Simulation summary

PBEsol run on Sc₃RhCo₂ (#139), at 4.5 GPa finished: average volume per atom = 14.7 Å³/atom
HSEsol run on Re3Si (Fm-3m) finished: average volume per atom = 13.7 Å³/atom
BEEF-vdW run on IrNi₃Cu₄ (#35) finished: average volume per atom = 12.2 Å³/atom
PET-MAD-S 1.6+D3(BJ) (machine-learned potential) run on MgZnSe2 (P-6m2), +1% uniaxial strain along [0001] finished: average volume per atom = 23.1 Å³/atom
PET-OMat-S (machine-learned potential) run on MnAu5 (Cmmm) finished: average volume per atom = 17.5 Å³/atom
PET-MAD-S 1.6 (machine-learned potential) run on LaPtAuCd2 (P4/nmm) finished: average volume per atom = 22.7 Å³/atom
PBEsol run on H4MnAs3NS6 (R3), +1.5% biaxial strain in the (0001) plane finished: average volume per atom = 17.2 Å³/atom; vs measured: unstrained H4MnAs3NS6 (R3): volume 17.63 Å³/atom (93 K, diffraction)
PBEsol run on Ba₄IrSe₆ (#167) finished: average volume per atom = 29.0 Å³/atom
LAK run on TiF₃Cl (#221) finished: average volume per atom = 12.6 Å³/atom
LDA run on FeCuGa₂ (#123), +2.4% uniaxial strain along [001] (remark: doubtful: it relaxed to a cell whose proportions differ from the given one's by over 8%) finished: average volume per atom = 12.0 Å³/atom
HSE06 run on SrAg2SeTe (P3m1), +3% biaxial strain in the (10-10) plane finished: average volume per atom = 28.2 Å³/atom
PBEsol run on ZnGaAsS (#160), +1.6% biaxial strain in the (0001) plane finished: average volume per atom = 21.5 Å³/atom
EAM (force field) run on Fe₄Ni (#87) finished: average volume per atom = 11.7 Å³/atom
MS-PBEl run on InAlS₃ (#221) finished: average volume per atom = 20.4 Å³/atom
r²SCAN+D3(BJ)-ATM+SOC run on TiAl₄ (#87) finished: average volume per atom = 15.7 Å³/atom
WC run on FeVP₂O₈F₂ (#2) finished: average volume per atom = 11.4 Å³/atom